How well do first-principles methods describe scheelite-type BaWO4?

Static dielectric constant: lab: 8.2 (ceramic, microwave); 8.4 (powder, microwave permittivity measurement) | calculated: PBE+D3 9.32; r2SCAN 8.69; r2SCAN+D4 8.6; BLYP 9.75; PBE0 8.94; LDA 9.05; PBEsol 9.37; B3LYP 9; HSE06+D3 8.58; r2SCAN0 8.29; revPBE+D3 9.52; RPBE 11.4; HSE06 9.1; PBE 9.79
Bulk modulus: lab: 52 GPa (scheelite, 300 K, powder x-ray diffraction under pressure) | calculated: vdW-DF-cx 62.2 GPa; vdW-DF3-opt2 63.7 GPa; LAK, under hydrostatic pressure 67.2 GPa; r2SCAN, under hydrostatic pressure 62.9 GPa; LDA 71.6 GPa; r2SCAN+D3 65.8 GPa; rVV10, under hydrostatic pressure 64.8 GPa; PBEsol 63.13 GPa; PBE0 59.6 GPa; r2SCAN 63.3 GPa; HSE06 59 GPa; rev-vdW-DF2 62.1 GPa; PBE 55.3 GPa; vdW-DF2 58.7 GPa
Thermal expansion at 300 K: lab: 5.1 10⁻⁶/K (single crystal, in the basal plane, 298.15 to 573.15 K) | calculated: PET-OMAD-S (machine-learned potential) 12.24 10⁻⁶/K; a learned potential, quasi-harmonic to first order, on a structure that the potential relaxed and DFT didn't 10.3 10⁻⁶/K; r2SCAN 11.5 10⁻⁶/K; PBEsol, quasi-harmonic to first order 12.3 10⁻⁶/K; PBEsol 11.99 10⁻⁶/K
Lattice constant c: lab: 12.706 Å (scheelite) | calculated: HSEsol 12.49 Å; vdW-DF2 13.05 Å; r2SCAN 12.66 Å; rVV10 12.72 Å; LDA 12.28 Å; revPBE 13.1 Å; HSE06 12.72 Å; BEEF-vdW 13.02 Å; PBE 12.9 Å; optB88-vdW 12.72 Å; r2SCAN+rVV10 12.58 Å; revPBE+D3 12.79 Å; PBE0 12.71 Å; RPBE 13.17 Å
Density: lab: 6.35 g/cm³ (tetragonal); 6.4 g/cm³ (tetragonal) | calculated: PBEsol 6.481 g/cm³; r2SCANh 6.36 g/cm³; HSE06 6.281 g/cm³; PBE 6.104 g/cm³; r2SCAN+rVV10 6.45 g/cm³; HSE06+D3 6.51 g/cm³; PBE0 6.29 g/cm³; r2SCAN 6.33 g/cm³; derived from the RPA on the volume (on r2SCAN's orbitals) 6.36 g/cm³; r2SCAN0 6.4 g/cm³; B3LYP 6.08 g/cm³; r2SCAN+U 6.33 g/cm³
Pressure slope of the gap: lab: 8.9 meV/GPa (scheelite, direct gap) | calculated: r2SCAN -4.3 meV/GPa